Simulation summary

According to SevenNet-0 (machine-learned potential), trigonal C3 Cr2 Si1 Zr2 [P3m1, No. 156] (remark: without LO-TO splitting) has a highest optical phonon frequency at Γ of 655 cm⁻¹. At the GGA-PBE level, L12 Ni3Pt [Pm-3m] (remark: without LO-TO splitting) shows a highest optical phonon frequency at Γ of 246 cm⁻¹. According to GGA-PBE, CdHgTe2 [P3m1] (at 4 GPa) (remark: without LO-TO splitting) has a highest optical phonon frequency at Γ of 163 cm⁻¹. According to GGA-PBEsol, MoAl [Cmmm] (+1.5% uniaxial strain along [100]) (remark: without LO-TO splitting) has a highest optical phonon frequency at Γ of 361 cm⁻¹. At the PET-MAD-S 1.6 (machine-learned potential) level, D022 vanadium trialuminide [I4/mmm, No. 139] ((001) in-plane biaxial strain of +3.6%) (remark: without LO-TO splitting) shows a highest optical phonon frequency at Γ of 345 cm⁻¹. According to MACE-MPA-0 (machine-learned potential), orthorhombic Fe2 Mn1 Ni7 Pt2 [Pmmm, No. 47] (remark: without LO-TO splitting) has a highest optical phonon frequency at Γ of 263 cm⁻¹. According to PET-OMat-S (machine-learned potential), CuAu-ordered Ga2SbAs [P-4m2] (+1% biaxial strain in the (001) plane) (remark: without LO-TO splitting) has a highest optical phonon frequency at Γ of 227 cm⁻¹. According to GFN1-xTB (tight binding), PtS [P42/mmc] (+3.6% shear strain between [110] and [001]) (remark: doubtful: it relaxed to a cell whose proportions differ from the given one's by over 8%; without LO-TO splitting) has a highest optical phonon frequency at Γ of 371 cm⁻¹. According to GGA-PBE, rhombohedral Cl2 Cs1 Na1 [R-3m, No. 166] (under biaxial strain of +3% in the (0001) plane, other dimensions fixed) (remark: without LO-TO splitting) has a highest optical phonon frequency at Γ of 142 cm⁻¹. At the GGA-PBEsol level, rhombohedral N8 Sn3 Zr3 [R-3m, No. 166] (remark: without LO-TO splitting) shows a highest optical phonon frequency at Γ of 773 cm⁻¹. According to PET-MAD-S 1.6 (machine-learned potential), orthorhombic B2 In2 Mo1 [Imm2, No. 44] (remark: without LO-TO splitting) has a highest optical phonon frequency at Γ of 792 cm⁻¹. At the GGA-PBE level, orthorhombic Ca1 Se4 Sr3 [Cmmm, No. 65] (remark: without LO-TO splitting) shows a highest optical phonon frequency at Γ of 193 cm⁻¹. At the SevenNet-l3i5+D3(BJ) (machine-learned potential) level, rhombohedral Al1 La5 O9 [R3, No. 146] (remark: without LO-TO splitting) shows a highest optical phonon frequency at Γ of 672 cm⁻¹. At the MACE-MPA-0 (machine-learned potential) level, SnC2SiO8 [Immm] (remark: doubtful: it relaxed to a cell whose proportions differ from the given one's by over 8%; without LO-TO splitting) shows a highest optical phonon frequency at Γ of 1195 cm⁻¹. According to PET-OMat-S (machine-learned potential), β′-NbRu (under 3 GPa) (remark: without LO-TO splitting) has a highest optical phonon frequency at Γ of 157 cm⁻¹. At the PET-OMAD-S (machine-learned potential) level, hexagonal C1 N2 Nb1 W2 [P-6m2, No. 187] (remark: without LO-TO splitting) shows a highest optical phonon frequency at Γ of 694 cm⁻¹. At the PET-OMat-S+D3(BJ) (machine-learned potential) level, FeTeS [Pmn21] (+6.75% shear strain between [001] and [100]) (remark: without LO-TO splitting) shows a highest optical phonon frequency at Γ of 356 cm⁻¹. According to PET-OMAD-S (machine-learned potential), trigonal Ga1 In2 P1 Sb2 [P3m1, No. 156] (remark: without LO-TO splitting) has a highest optical phonon frequency at Γ of 301 cm⁻¹. According to SevenNet-0 (machine-learned potential), cubic Li1 Mn2 Se4 [Fd-3m, No. 227] (remark: without LO-TO splitting) has a highest optical phonon frequency at Γ of 275 cm⁻¹. At the MACE-MPA-0 (machine-learned potential) level, NaSbO3 [Cmcm] (remark: without LO-TO splitting) shows a highest optical phonon frequency at Γ of 775 cm⁻¹. According to PET-OMAD-S (machine-learned potential), rhombohedral Pb2 Pt3 S1 Te1 [R3m, No. 160] (remark: doubtful: it relaxed to a cell whose proportions differ from the given one's by over 8%; without LO-TO splitting) has a highest optical phonon frequency at Γ of 327 cm⁻¹. According to GGA-PBEsol, monoclinic yttrium orthoniobate (YNbO4) [P2/c, No. 13] ((010) in-plane biaxial strain of -2%) (remark: without LO-TO splitting) has a highest optical phonon frequency at Γ of 813 cm⁻¹. As measured, unstrained YNbO4 (M fergusonite (monoclinic), C2/c) has a highest zone-centre phonon of 832 cm⁻¹ (Raman-active modes only, Raman spectroscopy). At the PBE+D3(BJ) level, zinc monoxide (ZnO) (remark: without LO-TO splitting) shows a highest optical phonon frequency at Γ of 531 cm⁻¹. When ZnO (P63mc) is measured, the highest zone-centre phonon is 551.7 cm⁻¹ (single crystal, 10 K, inelastic neutron scattering). At the GGA-PBEsol level, Ga2AlN3 [P63mc] (remark: without LO-TO splitting) shows a highest optical phonon frequency at Γ of 801 cm⁻¹. According to MACE-MPA-0+D3(BJ) (machine-learned potential), rhombohedral Al1 Bi2 Fe1 O6 [R3, No. 146] (remark: without LO-TO splitting) has a highest optical phonon frequency at Γ of 609 cm⁻¹. According to PET-OMat-S (machine-learned potential), WIrO4 [P-421m] (remark: without LO-TO splitting) has a highest optical phonon frequency at Γ of 705 cm⁻¹. At the r²SCAN level, rock-salt yttrium monoselenide (remark: without LO-TO splitting) shows a highest optical phonon frequency at Γ of 207 cm⁻¹. According to GGA-PBEsol, orthorhombic F4 Mn1 Ni1 [Cmmm, No. 65] (remark: without LO-TO splitting) has a highest optical phonon frequency at Γ of 441 cm⁻¹. According to MACE-MPA-0 (machine-learned potential), trigonal Al1 Cu2 Ga1 O4 [P-3m1, No. 164] (remark: without LO-TO splitting) has a highest optical phonon frequency at Γ of 724 cm⁻¹. According to GGA-PBEsol, orthorhombic barium zinc fluoride (BaZnF4) [Cmc21, No. 36] (uniaxial strain ∥ [100]: +1%, transverse dimensions constant) (remark: without LO-TO splitting) has a highest optical phonon frequency at Γ of 465 cm⁻¹. According to GGA-PBEsol, MnFe2Ni9 [P-3m1] (remark: without LO-TO splitting) has a highest optical phonon frequency at Γ of 302 cm⁻¹. At the GGA-PBE level, hexagonal Na1 P1 Sn1 [P63mc, No. 186] ((10-10) in-plane biaxial strain of +1%) (remark: without LO-TO splitting) shows a highest optical phonon frequency at Γ of 306 cm⁻¹.